niobium phosphide in I4$_1$md, tetragonal, under an applied pressure of 2 GPa | hybrid DFT (HSE06) (remark: doubtful: the step to a band edge, which was taken from another method's bands, may not hold here) | calculated band gap 0.00 eV [observed: NbP (non-centrosymmetric tetragonal, I41md) at ambient pressure: band gap = 0 eV (metallic, no gap)]
KI in Fm-3m | B3PW91 | calculated band gap 5.39 eV [observed: band gap = 6.0 eV (rocksalt)]
Ga4PAsSb2 in Cm, -0.8% biaxial strain in the (001) plane | DFT-PBEsol | calculated band gap 0.19 eV
FeNiBP in Pm, monoclinic, under an applied pressure of 8 GPa | DFT (r2SCAN) | calculated band gap 0.00 eV
ordered K$_{0.5}$Li$_{0.5}$HO in Pm, monoclinic | DFT-PBE | calculated band gap 3.21 eV
Ga3AlN4 in R-3m, on the lattice of Sc3AlN4 | DFT (r2SCAN) | calculated band gap 0.87 eV [observed: Al0.25Ga0.75N (alloy): optical gap = 4.2 eV (film, nanostructure, 10 K, approximate absorption edge, waveguide layer in GaN quantum dot heterostructure, photoluminescence excitation)]
LiVNCl in P$\bar{6}$m2, hexagonal | PBE+D3(BJ) | calculated band gap 0.00 eV
orthorhombic chromium monoboride | DFT-PBE | calculated band gap 0.00 eV [observed: band gap = 0 eV (orthorhombic, Bf type, metallic, no gap)]
Nb$_2$HfSi$_6$ in C222, orthorhombic | revPBE | calculated band gap 0.00 eV
ordered Cd$_{0.5}$Hg$_{0.5}$S in P3m1, trigonal | B3LYP | calculated band gap 1.41 eV
HfZr$_2$SiO$_8$ in C222, orthorhombic | DFT-PBEsol | calculated band gap 3.44 eV
indium monotelluride, 2D slab, biaxial strain ε$_∥$ = -1% | DFT (LDA) | calculated band gap 1.42 eV
CaC2-type barium acetylide | HSE06@PBE | calculated band gap 2.63 eV
GeSi4C5 in R3m | DFT-PBEsol | calculated band gap 1.09 eV
BiPO4 in Cmcm, at 3 GPa | GLLB-SC | calculated band gap 6.45 eV [observed: BiPO4 (P21/c) at ambient pressure: band gap = 4.49 eV (powder, diffuse reflectance)]
Pb$_2$SnHf$_3$O$_9$ in P4/mmm, tetragonal | DFT-PBE | calculated band gap 2.18 eV
Mg$_2$ZnO$_3$ in P$\bar{6}$m2, hexagonal, -1% equibiaxial strain in (0001) | HSE06@PBE | calculated band gap 3.80 eV
Pd$_5$CuSn$_6$ in P$\bar{3}$m1, trigonal | DFT-PBE | calculated band gap 0.00 eV
ordered WS$_{1.5}$Se$_{0.5}$ in P3m1, trigonal | rVV10 | calculated band gap 0.88 eV
CdSnCuO$_3$ in Pmm2, orthorhombic | revTPSS | calculated band gap 0.00 eV
Ni3Ag3Sn2 in Pm, +0.8% uniaxial strain along [100] | DFT-PBEsol | calculated band gap 0.00 eV
ordered MoS$_{1.25}$Se$_{0.75}$ in Pm, monoclinic, Pm-ordered, unlike-pair fraction 55% | GW (G₀W₀@PBEsol) | calculated band gap 1.01 eV
4H-silicon | PBE0 | calculated band gap 1.97 eV [observed: Si (cubic, Fd-3m): band gap = 1.11 eV]
AgIn in R$\bar{3}$m, rhombohedral | r2SCAN+rVV10 | calculated band gap 0.00 eV
YCo4B in P6/mmm, no spin | revPBE | calculated band gap 0.00 eV
Mg$_5$CdO$_6$ in C2/m, monoclinic, +1.5% equibiaxial strain in (001) | MS2 | calculated band gap 3.03 eV
Ca2MgH4Sb2O10 in P-1 | HSE06@PBE | calculated band gap 4.53 eV
ordered MoS$_{0.5}$Se$_{1.5}$, 2D slab, uniaxially strained by +0.8% along a shortest lattice vector | HSE06@PBE | calculated band gap 2.09 eV
WSeTe in P6$_3$mc, hexagonal, -2.25% equibiaxial strain in (0001) | optB88-vdW | calculated band gap 0.91 eV
WMo3 in C2/m, Immm order | DFT-PBE | calculated band gap 0.00 eV
rutile ferrous fluoride in P4$_2$/mnm, tetragonal | DFT-PBE | calculated band gap 0.41 eV
MgZn$_2$S$_3$ in Imm2, orthorhombic | HSE06@PBE | calculated band gap 3.69 eV